crystal; symmetry; case; functional; remark; result; measured
BaSrLa₄Mg₂O₁₀; I422; -; PBEsol; -; ΔHf -3.08 eV per atom; -
BaNiZnBr₆; P312; -; r²SCAN; without LO-TO splitting; maximum zone-center phonon frequency (no LO-TO splitting) 184 cm^-1; -
LiAg3I4; I-42m; +1% biaxial strain in the (001) plane; PBEsol+D3; -; "energy difference ΔE with respect to the unstrained lattice 0.197 meV per atom; ⟨σ∥⟩ (tension positive) 0.093 GPa"; -
GaBNP; P3m1; -; PBEsol; -; ΔHf -0.12 eV per atom; -
LiYSe₂; R3m; -; LDA (VWN); -; theoretical E_gap 1.52 eV; -
MgCu2SiSe4; Pmn21; +1.2% uniaxial strain along [010]; LDA; -; theoretical E_gap 0.75 eV; -
AgCuSn; Cc; -; HSE06; -; theoretical E_gap 0.00 eV; -
NiPt₂Au₉; C2/m; biaxially strained by -1.5% in the (001) plane; r2SCAN+SOC; -; theoretical E_gap 0.00 eV; -
Cd₄S₂SeTe; P4̄m2; -; LDA; -; mean atomic volume 27.0 Å³ per atom; -
δ-gallium(II) selenide; -; +2% axial strain in the [112̄0] direction; GW (G₀W₀@PBEsol); -; theoretical minimum direct band gap 1.673 eV; GaSe (P63mc): band gap 2.3 eV (film, 3 layers, 77 K, scanning tunnelling spectroscopy)
K₅AuO₂Se; P4/mmm; -; HSE06; -; frequency of the lowest Γ-point optical mode (negative values denote imaginary frequencies) 58.66 cm^-1; -
SnGe₉Si₂; P3m1; -; PET-MAD-S 1.6 (machine-learned potential); -; mean atomic volume 23.4 Å³ per atom; -
CaAgSb; P63mc; -; MGGAC; -; theoretical minimum direct band gap 1.305 eV; -
Al₂TaC₃; P3̄m1; under biaxial strain of +2% in the (101̄0) plane, other dimensions fixed; PBEsol; -; frequency of the lowest Γ-point optical mode (negative values denote imaginary frequencies) 35.09 cm^-1; -
HfTaNb₂C₂; P3m1; -; PBEsol+DMFT; -; theoretical E_gap 0.00 eV; -
HgPbSe2; Pmc21; -; B3PW91; -; theoretical minimum direct band gap 2.085 eV; -
HgAl2; Fm-3m; on the lattice of AuAl2; vdW-DF; without LO-TO splitting; maximum zone-center phonon frequency (no LO-TO splitting) 263 cm^-1; -
CsSnH; P2₁/m; -; HISS+SOC; -; me* 0.21 mₑ; -
TiTaSi2; Immm; -; rev-vdW-DF2; -; mean atomic volume 15.3 Å³ per atom; -
Pt2Te; P63/mmc; -; r2SCAN+rVV10; -; DOS near EF (about ±0.2 eV) 0.447 states/eV per atom; -
Pt₅Pd; Cmmm; sheared by +4.5% between the [001] and [100] axes; HSE06; -; theoretical E_gap 0.00 eV; -
Cd₂Ge₂AsP₃; C2; -; HSE06; -; mean atomic volume 23.2 Å³ per atom; -
Mg₃HgS₃Te; Pmm2; -; r²SCAN; -; hole effective mass (harmonic mean over directions) 0.515 mₑ; -
Ti₂Pt₂GePb; R3m; -; rSCAN; -; hole effective mass (harmonic mean over directions) 0.657 mₑ; -
KSrBiBr6; P312; -; CAM-B3LYP; -; "theoretical minimum direct band gap 7.116 eV; modulus of rigidity (Hill average) 4.65 GPa; E_Hill 12.20 GPa; c11 23.10 GPa; c12 12.53 GPa; c13 7.00 GPa"; -
rock-salt magnesium selenide; -; -; PBEsol; without LO-TO splitting; maximum zone-center phonon frequency (no LO-TO splitting) 190 cm^-1; -
Sr₃Mn₂O₈; R3̄m; -; r2SCAN+rVV10; -; ΔHf -2.61 eV per atom; -
InAl₇N₅P₃; Pm; -; r2SCAN+D3(BJ); -; mean atomic volume 14.1 Å³ per atom; -
BaRhInSn; R3m; -; PBEsol; -; intrinsic resistivity at 300 K 47.1 μΩ-cm; -
ZrTa3Ge2; I4mm; -; PET-MAD-S 1.6 (machine-learned potential); without LO-TO splitting; maximum zone-center phonon frequency (no LO-TO splitting) 265 cm^-1; -
Ca2Au3Si; Pmm2; -; PBEsol; -; "speed of sound (longitudinal, polycrystalline) 3.451 km s⁻¹; speed of sound (shear waves, polycrystal) 1.796 km s⁻¹; Debye temperature ΘD from the average sound velocity 216.5 K"; -
MnGa₂Al₆; P6̄2m; -; r²SCAN; -; "mass density 4.269 g cm⁻³; nearest-neighbor distance averaged over all atoms 2.528 Å; unit cell dimension a 7.109 Å; cell parameter along the c axis 3.166 Å; mean bond length between the Mn site and its 9 nearest neighbours 2.478 Å"; -